Calculated properties

r²SCAN+rVV10 predicts that NbP [Fm-3m] has a density of states N(E) averaged over approximately E<sub>F</sub> ± 0.2 eV of 0.705 states/eV per atom and an average Fermi velocity of 7.193 10⁵ m/s. LDA predicts that ordered MgGa<sub>0.5</sub>Al<sub>1.5</sub>O<sub>4</sub> [C2/m] ((100) plane strained biaxially by -1.6%) has a theoretical band gap of 3.74 eV. LDA gives InGa2PAs2 [Imm2] (-1% biaxial strain in the (001) plane) a CBM effective mass of 0.03 m_e. As measured, In2Si2O7 (C2/m) has a volume of 11.89 Å³/atom (300 K, diffraction). PET-MAD-S 1.6 (machine-learned potential) predicts that thortveitite-type In<sub>2</sub>Si<sub>2</sub>O<sub>7</sub> has a V/N of 12.0 Å^3/atom.